Calculated properties

Calculations on Zn3SeTe2 (P3m1, No. 156) (under biaxial strain of +1% in the (0001) plane) with DFT-PBEsol yield a volume per atom of 26.5 Å^3/atom.

Calculations on wurtzite GaN (P63mc) (+1.5% biaxial strain in the (0001) plane) with DFT-PBE yield a low-frequency dielectric constant of 11.3. In experiments on unstrained GaN (wurtzite, P63mc), the static permittivity is 8.9.

With DFT-PBE, we obtain for SnSi2Ge3 (I-4m2) (remark: without LO-TO splitting) a highest-frequency Γ mode without LO–TO splitting of 377 1/cm.

With SevenNet-0 (machine-learned potential), we obtain for Sn2Si4C5Ge (P3m1) (+2.4% biaxial strain in the (10-10) plane) an energy difference ΔE with respect to the unstrained lattice of 12.63 meV per atom and a mean biaxial stress (tension positive) of 5.944 GPa.

Calculations on ordered MgS0.5Se0.5 (R3m, No. 160) with DFT-PBEsol yield a softest optical mode frequency at q = 0 (negative if unstable) of 65.25 1/cm, a mean electronic dielectric constant ε∞ of 4.441, an isotropically averaged refractive index n(λ → ∞) of 2.107 and a linear birefringence (e-ray index minus o-ray index) of -0.005.

With rVV10, we obtain for AlB2As3 (P3m1, No. 156) a density ρ of 4.223 g/cc, an avg. NN distance rNN of 2.214 Å, an a of 3.409 Å, a cell length c of 21.36 Å and an average As-site bond length (3 nearest neighbors) of 2.219 Å.

With rigid-ion Morse (force field), we obtain for wurtzite magnesium monoxide (P6_3mc, No. 186) (under biaxial strain of +3% in the (11-20) plane) a softest optical mode frequency at q = 0 (negative if unstable) of 140.4 1/cm.

With HSE03, we obtain for ordered Hf0.5Zr0.25Ti0.25O2 (P-42m, No. 111) a calculated direct band gap of 4.947 eV.

With GFN1-xTB (tight binding), we obtain for hexagonal boron nitride (under biaxial strain of +1% in the (0001) plane) an energy difference ΔE with respect to the unstrained lattice of 6.026 meV per atom and a mean biaxial stress (tension positive) of 10.27 GPa.

Calculations on TiBiFe2O6 (R3, No. 146) (under uniaxial strain of -2.25% in the [0001] direction) with SevenNet-0 (machine-learned potential) (remark: not the ground state) yield an energy difference ΔE with respect to the unstrained lattice of 1.923 meV per atom and a longitudinal stress in uniaxial tension (+) or compression (−) of -2.260 GPa.

Calculations on rock-salt InP (Fm-3m) with PBE+D4 yield a volume per atom of 20.6 Å^3/atom. Experimentally, InP (F-43m) has a volume of 25.03 Å³/atom (diffraction).

Calculations on LuInGa2O6 (P-3m1, No. 164) (using the ScInGa2O6 cell parameters) with DFT (LDA) yield a calculated energy band gap of 1.88 eV.

Calculations on α-quartz SiO2 (P3221) with DFT-PBE yield a density ρ of 2.488 g/cc, an avg. NN distance rNN of 1.626 Å, an a of 5.021 Å, a cell length c of 5.510 Å and a minimum distance from Si to any other atom of 1.626 Å. Experimentally, SiO2 (P3221) has a density of 2.6 g/cm³ (α-quartz, single crystal) and a = 4.913, c = 5.405 Å (quartz, 298 K).

Calculations on Ba2TiSnO6 (P4/mmm) (-0.8% biaxial strain in the (100) plane) with DFT-HSE06 yield a calculated energy band gap of 3.27 eV.

With DFT-PBE, we obtain for ordered InP0.5As0.5 (R3m, No. 160) (under biaxial strain of -2.4% in the (11-20) plane) an energy difference ΔE with respect to the unstrained lattice of 11.02 meV per atom and a mean biaxial stress (tension positive) of -2.666 GPa.

With DFT-r2SCAN, we obtain for Ge2STe (Cm) (+2% biaxial strain in the (001) plane, other dimensions held) a directionally averaged hole effective mass (harmonic mean) of 0.323 m_0, an energy difference ΔE with respect to the unstrained lattice of 4.063 meV per atom and a mean biaxial stress (tension positive) of 1.392 GPa.